Calculations on CdMgS4Zn2 (P3m1, no. 156) (-1% isotropic strain within the (0001) plane) with r²SCAN yield a volume of 21.5 Å³/atom.
Calculations on BaCaHf2O6 (I-42m, no. 121) with GGA-PBEsol yield a theoretical band gap of 4.11 eV.
With GGA-PBEsol, we obtain for Al2NP (R3m, no. 160) a shear modulus (Hill average) of 36.94 GPa, a Young's modulus (Hill average) of 98.56 GPa, an elastic constant C11 of 126.8 GPa, an elastic constant C12 of 54.58 GPa, an elastic constant C13 of 83.26 GPa and an elastic constant C33 of 271.9 GPa.
With GGA-PBE, we obtain for GeSi11 (P-4m2) (+1.2% biaxial strain in the (001) plane) a mean electron effective mass of 0.27 m_e.
With MACE-MPA-0 (machine-learned potential), we obtain for SSeSn (Cc, no. 9) (ε_[010] = +0.8%, uniaxial) an energy relative to the unstrained cell of 0.056 meV/atom and a uniaxial stress, positive in tension of 0.073 GPa.
Calculations on CoTi (Pm-3m, no. 221) (under 4 GPa) with GGA-PBEsol (remark: doubtful) yield a density of states within about 0.2 eV of the Fermi level of 1.130 states/eV per atom, a spin polarisation near the Fermi level of 7.40 %, a largest spin moment on one atom of 0.650 μB, a Drude plasma energy (mean over directions) of 5.592 eV and a resistivity times mean free path, ρλ (mean over directions) of 6.232 10⁻¹⁶ Ω m².
With HSE03, we obtain for F4LiV (I41md, no. 109) a net magnetic moment of 0.33 μB/atom.
Calculations on FeCo9 (Amm2) with EAM (force field) yield a lowest optical phonon at the zone centre (negative if imaginary) of 63.71 cm⁻¹.
With rev-vdW-DF2, we obtain for MoS4W (P-6m2, no. 187) a lattice constant a of 3.168 Å, a lattice constant c of 12.36 Å, a density of 6.304 g/cm³, a mean distance to the nearest neighbour of 2.413 Å, a shortest distance from W to its first shell of neighbours of 2.416 Å and a longest distance from W to its first shell of neighbours of 2.416 Å.
With GGA-PBE, we obtain for zinc-blende InP (F-43m) a volume of 26.3 Å³/atom. In experiments on InP (F-43m), the volume is 25.03 Å³/atom (diffraction).
Calculations on face-centered cubic Hf with optB88-vdW yield a bulk modulus of 112 GPa. Measurements on Hf (P63/mmc) find a bulk modulus of 109 GPa.
Calculations on GeSi5 (P2/m, no. 10) with SevenNet-0 (machine-learned potential) yield a volume of 20.9 Å³/atom.
Calculations on LaMg2NbO6 (Fm-3m, no. 225) with GGA-PBE (remark: doubtful: it includes the strain energy of another functional's geometry) yield a formation energy of -2.14 eV/atom.
Calculations on spinel CdCr2O4 with r²SCAN yield a net magnetic moment of 0.86 μB/atom.
With rev-vdW-DF2, we obtain for GeSnBr2I2 (R3m) (-2.4% uniaxial strain along [1-100]) a mean electron effective mass of 0.35 m_e.
Calculations on O6SiTe2 (P21/c, no. 14) with HSE06@PBE yield a theoretical band gap of 4.96 eV.